| Compound | Space group | Case | experimental value | Method | Volume [Å³ per atom] |
|---|---|---|---|---|---|
| AgB2LiSe4 | I-4, #82 | - | - | HSE06 | 18.4 |
| ordered Mg0.5Zn0.5O | I4_1/amd, #141 | uniaxial strain ε = -1.6% along [001] | - | WC | 9.6 |
| MgGe2S2Se | Immm | - | - | PET-OMat-S (machine-learned potential) | 20.4 |
| SeOF2 | Pca21 | at 8 GPa | SeOF2 (Pca21) at ambient pressure: volume 16.44 Å³/atom (diffraction) | r2SCAN+D4 | 12.4 |
| Hf5Mg2Zn2Zr3 | Imm2, #44 | - | - | r2SCAN | 21.3 |
| Ag3Cu5 | Amm2, #38 | - | - | PBEsol | 13.4 |
| K2ScTe4Y | P2/m, #10 | - | - | r2SCAN | 34.2 |
| Co2Ge2Yb | I4/mmm, #139 | - | - | r2SCAN | 15.5 |
| Se2Te6TiZr3 | P2/m, #10 | biaxially strained by +1% in the (001) plane | - | r2SCAN+D3(BJ) | 29.3 |
| Hf2N2Se | P6_3/mmc, #194 | - | - | PET-OMat-S (machine-learned potential) | 15.1 |
| AuCsPRb | P2_1/m, #11 | - | - | PBEsol | 31.8 |
| OTa6 | C2/m, #12 | - | - | PBEsol | 16.0 |
| GeRu2Si7W2 | P4mm, #99 | - | - | r2SCAN | 13.4 |
| AgTi2 | I4/mmm, #139 | uniaxial strain ε = -0.5% along [001] | - | HSE12s | 17.1 |
| NiRuW2 | I4/mmm, #139 | - | - | PBEsol | 13.7 |
| cubic perovskite Br3CaCs | Pm-3m, #221 | uniaxial strain ε = +0.5% along [001] | - | CHGNet 0.3.0 (machine-learned potential) | 38.7 |
| rhombohedral BaBiO3 | - | uniaxial strain ε = -0.8% along [0001] | unstrained BaBiO3 (R-3): volume 16.52 Å³/atom (diffraction) | PBEsol | 16.3 |
| BaCaS3Sr | C2/m, #12 | - | - | PBEsol | 26.8 |
| Ge4VW | C2/m, #12 | - | - | r2SCAN | 14.8 |
| Ga4NbNi4Ta3 | P-43m, #215 | - | - | HSE06 | 15.4 |
| KIrS2 | P-3m1 | - | - | optB88-vdW | 20.6 |
| AlCu2Ir | F-43m, #216 | - | - | r2SCAN | 12.8 |
| In4NPSb2 | Amm2, #38 | - | - | PBEsol | 26.6 |
| Mo2P4TaZr | Pmm2, #25 | - | - | PBEsol | 15.3 |